Calculated properties

[HSE06] Tl2PaNpO6 (I4/mmm, no. 139): theoretical direct band gap = 3.12 eV
[HSE06] LiBaAgSiS4 (I-4, no. 82): theoretical direct band gap = 3.00 eV, theoretical band gap with SOC = 2.99 eV
[HSE06] CsNaTcF6 (P-31c, no. 163): theoretical direct band gap = 5.86 eV
[HSE06] TlBiOSe (P4/nmm, no. 129): theoretical direct band gap = 1.19 eV, theoretical band gap with SOC = 0.62 eV, theoretical direct gap E_g,dir with spin-orbit coupling included = 0.91 eV
[r2SCAN] CaCd2IrO6 (P21/c): theoretical direct band gap = 0.62 eV, theoretical band gap with SOC = 0.45 eV
[HSE06] LaInS3 (P2_1/m, no. 11): theoretical direct band gap = 2.94 eV, theoretical band gap with SOC = 2.81 eV
[HSE06] BaMgBe2(BO3)2F2 (P-3c1, no. 165): theoretical direct band gap = 8.24 eV, theoretical band gap with SOC = 8.23 eV
[HSE06] CuFeAlO4 (P2_1, no. 4): theoretical direct band gap = 3.27 eV
[HSE06] Rb2V3F8 (C2/m): theoretical direct band gap = 2.98 eV
[r2SCAN+U] BiNiIrO6 (P4_2nm, no. 102): theoretical direct band gap = 0.42 eV
[HSE06] NdEuCuS3 (Pnma, no. 62) (remark: 4f levels left out): theoretical direct band gap = 1.21 eV
[HSE06] Sr2InSbO6 (P21/c): theoretical direct band gap = 3.61 eV, theoretical band gap with SOC = 3.56 eV, theoretical direct gap E_g,dir with spin-orbit coupling included = 3.62 eV [expt.: band gap = 4.2 eV (powder, diffuse reflectance)]
[HSE06] Cs3Mg2H7 (I4/mmm, no. 139): theoretical direct band gap = 4.45 eV, theoretical band gap with SOC = 3.83 eV
[HSE06] CsIn2CrF6 (Pnnm, no. 58): theoretical direct band gap = 3.76 eV
[HSE06] Sr5Se4S (I4/mmm, no. 139): theoretical direct band gap = 3.14 eV, theoretical band gap with SOC = 2.95 eV, theoretical direct gap E_g,dir with spin-orbit coupling included = 3.00 eV
[r2SCAN] Na2TiSnF8 (Cmmm, no. 65): theoretical direct band gap = 1.75 eV, theoretical band gap with SOC = 1.73 eV